Calculated properties

compound & space group & case & experiment & theory & remark & magnetic moment [μB per atom] \\
\hline
tetragonal TaCrO₄ & I4₁md, #109 & - & - & HSE06 & - & 0.50 \\
LuAgMnO4 & Pbcm & - & - & PBE+U & - & 0.43 \\
spinel Cr₂ZnS₄ & Fd-3m, #227 & uniaxially strained by -1.5% along [001], zero transverse strain & unstrained Cr2ZnS4 (Fd-3m): saturation moment per atom = 0.8571 μB (single crystal, in a saturating field, 1.5 K, pulsed-field magnetisation) & r2SCAN & - & 0.86 \\
rhombohedral Cr₃CuCs₂F₁₂ & R-3m, #166 & - & - & PBE+U & - & 0.50 \\
LaMnZn2 & P4/mmm & -2.25% biaxial strain in the (001) plane & - & r2SCAN & - & 0.90 \\
Cr2ZrCN2 & I4mm & - & - & r2SCAN & - & 0.89 \\
L10 FePd & - & - & Fe0.5Pd0.5 (alloy, Fm-3m): saturation moment per atom = 1.604 μB & r²SCAN+rVV10 & - & 1.75 \\
orthorhombic Cu₃Pt₃Co & Imm2, #44 & +2.25% biaxial strain parallel to (001) & - & PBEsol & - & 0.32 \\
CdCoO3 & Pm-3m & - & - & PBEsol & doubtful & 0.49 \\
B2 NiMn & Pm-3m & on the lattice of NiZn & - & PBE & - & 2.19 \\
tetragonal Co₂GeSi & P4/mmm, #123 & - & - & PBE & - & 0.35 \\
orthorhombic CoCs₂Se₂ & Ibam, #72 & - & - & PBEsol & not the ground state & 0.60 \\
hexagonal Cd₄Co₆B & P6₃/mmc, #194 & - & - & PBE & - & 0.58 \\
hexagonal Al₃Co₂Sm & P6/mmm, #191 & +1.5% biaxial strain parallel to (0001), zero out-of-plane strain & - & r2SCAN & - & 1.16 \\
orthorhombic NbErO₄ & Cmmm, #65 & - & - & PBE0 & - & 0.50 \\
monoclinic Mn₂CuAsSe₄ & Cm, #8 & +2% biaxial strain parallel to (001) & - & LDA & - & 0.00 \\
rhombohedral YGdO₂ & R3m, #160 & - & - & PBE & - & 2.11 \\
monoclinic Cr₃Nb₂Ti₃N₈ & Pm, #6 & +1.2% biaxial strain parallel to (010) & - & PBEsol & - & 0.39 \\
orthorhombic NiPdCoFe & Pmmm, #47 & under uniaxial strain of -3% in the [010] direction & unstrained Fe0.25Co0.25Ni0.25Pd0.25 (alloy, Fm-3m): saturation moment per atom = 1.478 μB (magnetization isotherm at 50 K) & r2SCAN & - & 1.45 \\
Mn3AgZn4 & Cmmm & on the lattice of Mn3CuZn4 & - & PBEsol & - & 1.03 \\
hexagonal VWS₂Se₂ & P-6m2, #187 & - & - & LDA & - & 0.00 \\
monoclinic PtVTe₄ & P2/m, #10 & - & - & PBE+D3(BJ) & - & 0.27 \\
hexagonal PbHgMn₄ & P-6m2, #187 & +2.4% biaxial strain parallel to (10-10), zero out-of-plane strain & - & PBEsol & - & 0.03 \\
VS₂ & - & two-dimensional crystal & - & PBE & - & 0.31 \\
tetragonal AlCo₂La₂As & P4mm, #99 & +0.5% biaxial strain parallel to (001) & - & PBEsol & - & 0.16 \\
tetragonal Gd₂MgSi₂ & P4/mbm, #127 & - & - & PBE+U & - & 0.00 \\
rhombohedral AlPrO₃ & - & - & - & PBEsol & - & 0.40 \\
trigonal VTa₃Se₈ & P3m1, #156 & - & - & PBE & - & 0.08 \\
rhombohedral FeBiO₃ & R3c, #161 & - & FeBiO3 (perovskite): saturation moment per atom = 0.01 μB (in a saturating field, 5 K, weak ferromagnetism of canted antiferromagnet, epitaxial film, SQUID magnetometry) & PBE & not the ground state & 0.78 \\
rhombohedral VCo₃Li₂O₈ & R-3m, #166 & - & - & PBE+U & - & 0.00 \\
monoclinic VZrSe₂Te₂ & Pm, #6 & - & - & PBE+D3(BJ) & - & 0.21 \\
NbVO4 & Pmn21 & +2.25% uniaxial strain along [010] & - & PBE+U & - & 0.33 \\